DFT results

DFT (r2SCAN) gives FeTi2O5 in Cmcm a volumetric mass density of 4.20 g/cm³, a ΔE vs. competing phases of 17 meV per atom and a cohesion energy of 6.37 eV/atom. DFT (r2SCAN) predicts that Y2Cu2Cd in P4/mbm has a bulk modulus B0 of 73 GPa. r2SCAN, against HSE06's band edges predicts that the point defect Al(i) in Mg2ZrO4 in C2/m has a depth of the donor charge transition level from the CBM of 0.55 eV, an acceptor level above the VBM of 5.01 eV and a deepest defect level measured from the nearest band edge of 1.52 eV. DFT (r2SCAN) gives the (0001) surface of NaAcS2 in R-3m (remark: may be polar) an E_surf of 1.1 J m-2. DFT (r2SCAN) predicts that Pd5TlAs(112) surface in P4/mmm (remark: on (112), with the saddle 0.72 eV below the gas) has a ΔE‡_diss from H2S(g) (r²SCAN) of 0.00 eV. DFT (r2SCAN) predicts that the (101) surface of ZrCuSi in Pnma has a WF of 3.5 eV. DFT (r2SCAN) predicts that rock-salt CaO has a volume per atom of 14 Å^3/atom. As measured, it has a volume of 13.92 Å³/atom (300 K, diffraction). DFT (r2SCAN) gives a dilute solid solution of arsenic in Ni7PtSi8 in P-1 a solution energy of As of 0.37 eV, an arsenic solution energy E_sol at saturation of 0.71 eV and a misfit volume of As of 3.5 Å^3. the study of doping limits (r2SCAN, against HSE06's band edges) predicts that LiGeTaO5 in C2/c has a CBM energy minus n-type Fermi-level pinning energy of 1.80 eV. DFT (r2SCAN) predicts that KZnP in P63/mmc has a volume per atom of 24 Å^3/atom. As measured, KZnP (P63/mmc) has a volume of 24.48 Å³/atom (diffraction). DFT (r2SCAN) predicts that Sm3AgSiS7(10-10) surface in P63 has a non-dissociative H2 adsorption energy with the r2SCAN functional of -0.18 eV. DFT (r2SCAN) predicts that Zn2AlO2N in Cc has a rigidity modulus of 67 GPa and a Young's modulus of elasticity of 177 GPa. r2SCAN+rVV10 gives Ca4InN in Cmcm a formation energy of -0.7 eV/atom. DFT (r2SCAN) gives Mg5Ni9P7 in P-6 a total magnetic moment per atom of 0.0 μB per atom. DFT (r2SCAN) predicts that LiIr4Al3 in I4/mmm has a volumetric mass density of 13.67 g/cm³, a ΔE vs. competing phases of 13 meV per atom, a cohesion energy of 5.99 eV/atom and a N(EF) of 0.23 per eV per atom. DFT (r2SCAN) predicts that corundum-type Mg4Ta2O9(0001) surface in P-3c1 has an E_surf of 1.2 J m-2. r2SCAN+rVV10 gives Ag3BiSe4 in P-1 a total magnetic moment per atom of 0.0 μB per atom. DFT (r2SCAN) predicts that Ac4Pt3Te in Amm2 has a total magnetic moment per atom of 0.0 μB per atom. DFT (r2SCAN) predicts that a neutral Cd vacancy in HgCd4S5 in Cmc21 has a change in net magnetic moment per vacancy of 0.00 μ_B. DFT (r2SCAN) predicts that UNi in I213 has a volume per atom of 16 Å^3/atom. DFT (r2SCAN) predicts that PbGaO(BO3) in Pnma has a bulk modulus B0 of 78 GPa. DFT (r2SCAN) predicts that the point defect He(i) in ScZr3N in Pm-3m has a binding energy (BE) of one additional He atom of -2.36 eV, a relaxation volume of one He interstitial of 5.5 Å^3 and a ΔM_tot of the cell on adding one He atom of 0.00 μ_B. r2SCAN+rVV10 gives KErTe2 in R-3m a rigidity modulus of 21 GPa and a Young's modulus of elasticity of 53 GPa. r2SCAN+rVV10 gives BaPt4Ge2 in P42/mnm a total magnetic moment per atom of 0.0 μB per atom. r2SCAN+D4 gives rhombohedral Al4C3 in R-3m a total magnetic moment per atom of 0.0 μB per atom. the study of doping limits (r2SCAN+rVV10, against HSE06's band edges) gives Cd2ZnTe3 in Cc a CBM energy minus n-type Fermi-level pinning energy of -0.04 eV and a p-type Fermi level limit above Ev of -0.37 eV. hybrid DFT (HSE06) gives Y2GeO5 in C2/c a formation energy of -3.0 eV/atom. RPBE predicts that ZrCu2P2(10-11) surface in P-3m1 has a DFT-RPBE adsorption energy E_ads of H of 0.75 eV, a DFT-RPBE adsorption energy E_ads of Cl of -0.92 eV and a RPBE adsorption energy difference E_ads(H) − E_ads(Cl) of 1.66 eV. DFT (r2SCAN) gives TbHfN2 in R-3m (remark: 4f moments left out) a total magnetic moment per atom of 0.0 μB per atom. DFT (r2SCAN) gives the (001) surface of Ba4Ga3Si in Pmm2 a non-dissociative NH3 adsorption energy with the r2SCAN functional of -0.45 eV. r2SCAN+rVV10 predicts that YAlO3 in Pnma has a formation energy of -3.7 eV/atom. When it is measured, the formation enthalpy is -1813.4 kJ/mol, or -3.7589 eV/atom (perovskite, 298 K). r2SCAN+rVV10 predicts that the (100) surface of Nb2O2(Se2O5)(SeO3)2 in Pc (remark: may be polar) has an E_surf of 1.1 J m-2.